Simulation summary

| compound | space group | case | measured | functional | remark | formation energy per atom [eV atom⁻¹] |
|---|---|---|---|---|---|---|
| HfTiGeSi3 | C2 | - | - | GGA-PBE | doubtful: it includes the strain energy of another functional's geometry | -0.46 |
| HfPdSi | Pnma | - | - | GGA-PBE | - | -0.95 |
| ZrHf3O8 | C222 | - | - | MACE-MPA-0 (machine-learned potential) | - | -3.67 |
| Hf3Nb5N8 | Amm2 | - | - | GGA-PBE | - | -1.32 |
| Cs2Pt3Se4 | Fmmm | - | - | rev-vdW-DF2 | - | -0.66 |
| hexagonal GaP | - | - | GaP (cubic, F-43m): formation enthalpy = -102 kJ/mol | GGA-PBEsol | - | -0.40 |
| Zn3Se2S | Imm2 | - | - | GGA-PBE | - | -0.73 |
| Nb4V2C3N3 | C2/m | - | - | PET-OMat-S (machine-learned potential) | - | -0.72 |
| KBiPb | Imma | - | - | PET-OMat-S (machine-learned potential) | - | -0.26 |
| Ag2As2S3TeSe2 | Cm | - | - | r²SCAN | doubtful: it includes the strain energy of another functional's geometry | -0.01 |
| Mn3Pd3SiGe2 | P-62m | - | - | MACE-MPA-0 (machine-learned potential) | - | -0.37 |
| ilmenite-type LiTaO3 | R-3 | - | LiTaO3 (rhombohedral, R3c): formation enthalpy = -1416 kJ/mol (powder, 298 K, oxide melt solution calorimetry with thermochemical cycle) | DFT-LDA | doubtful: it includes the strain energy of another functional's geometry | -2.99 |
| HfTaC2 | P4/mmm | - | - | DFT-LDA | - | -0.94 |
| Th2SiGeO8 | I-4m2 | - | - | GGA-PBEsol | - | -3.12 |
| W3Pd3Si2Ge | P-6 | - | - | r²SCAN | doubtful: it includes the strain energy of another functional's geometry | -0.04 |
| Hf2ZrS6 | C2/m | - | - | optB88-vdW | doubtful: it includes the strain energy of another functional's geometry | -1.79 |
| Si3GeCSn | P1 | - | - | GGA-PBEsol | - | 0.22 |
| TiTa2Al9 | C2/m | - | - | GGA-PBEsol | - | -0.36 |
| Ti2HgSn | Pmmm | - | - | DFT-LDA | - | -0.27 |
| Sc3In2N5 | C2/m | - | - | PET-OMat-S (machine-learned potential) | - | -1.04 |
| Cu2NiSn | P2_1/m | - | Cu2NiSn (alloy, Fm-3m): formation enthalpy = -56.39 kJ/mol, or -0.1461 eV/atom (298 K, tin solution drop calorimetry) | AM05 | - | -0.04 |
| Al2InGa3Sb6 | Cm | - | - | r²SCAN | - | -0.24 |
| InGaS2 | R3m | - | - | PBE+D3 | doubtful: it includes the strain energy of another functional's geometry | -0.64 |
| 3R-MoS2 | R3m | sheet, 1 layer | - | optB88-vdW | - | -1.06 |